Compound; Space group; Case; Method; Total magnetic moment per atom [μB per atom]; lab value
tetragonal Cr2 Cs1 O6 Y1; P4/mmm; -; r2SCAN; 0.40; -
orthorhombic Co1 Fe1 Ni1 Pt1; Pmmm; +1.6% equibiaxial strain in (001); PW91; 1.41; unstrained Co1 Fe1 Ni1 Pt1 (alloy, Fm-3m): saturation moment per atom 1.452 μB (50 K, isothermal magnetization)
Li2AgVF6; P21/c; -; r2SCAN; 0.20; -
monoclinic Fe3 Li3 Se4; Cm; -3% equibiaxial strain in (001); PBEsol; 0.32; -
rhombohedral CrCl3; R-3; -2.25% uniaxial strain along [11-20], other dimensions held; rVV10; 0.75; unstrained CrCl3 (rhombohedral low-temperature phase, R-3): saturation moment per atom 0.75 μB (in a saturating field, 2 K, magnetization)
triclinic Ba1 Cr2 O8 V2; P1; -; PBE+U; 0.61; -
bcc elemental iron; -; -; LDA; 2.14; saturation moment per atom 2.2 μB (bulk)
Rb2MnF6; Fm-3m; +1.6% biaxial strain in the (111) plane, other dimensions held; AM05; 0.33; -